DFT results

Formula  Space group  System  Theory  Remark  Result  observed
HfSiO4  #141  Nb_{Hf}, 25% Nb  mBJ  -  calculated widest gap near the Fermi level 2.884 eV; calculated gap between filled and empty levels 1.961 eV  undoped HfSiO4 (amorphous): band gap 6.0 eV
ScGaN2  R-3m  (10-10) surface, 5.4 Å film  LDA  -  electron affinity 2.9 eV  -
(110)-oriented ordered Zr0.5Ti0.5O2 surface  #12  3.7 Å film  r²SCAN+D3(BJ)  -  calculated band gap 4.3 eV  bulk Zr0.5Ti0.5O2 (alloy, Pbcn): band gap 3.65 eV (diffuse reflectance at room temperature)
InGaSSe  R3m  sheet, 2 layers  rev-vdW-DF2  -  cleavage energy 0.3 J/m²  -
ordered Zn0.25Cd0.75O  #215  Mg_{Zn}, 1 in 4  PBEsol  doubtful: it includes the strain energy of another functional's geometry  substitution energy -2.4 eV  -
(001)-oriented orthorhombic Ti3Sn surface  -  7.1 Å film  PBE  -  surface energy 1.6 J/m²  -
Co3Ge2SeS  #160  -  r²SCAN  -  calculated band gap 0.0 eV  -
(001)-oriented cotunnite-type PbF2 surface  -  11.5 Å film  r²SCAN  -  calculated band gap 4.9 eV  bulk PbF2 (phase not stated): band gap 5.8 eV (300 K)
MgCdZn2O4  Amm2  -  PBEsol  doubtful  static dielectric constant 10  -
Sn2Pt2S3Se5  -  two-dimensional (2D) nanosheet  PBEsol  doubtful: it includes the strain energy of another functional's geometry  formation energy -0.4 eV per atom  -
(100)-oriented TiMoSi2 surface  #31  7.9 Å film  PBE  doubtful: it includes the strain energy of another functional's geometry  surface energy 2.0 J/m²  -
(10-10)-oriented ZrV2N3 surface  #164  5.2 Å film  r²SCAN  -  surface energy 2.0 J/m²  -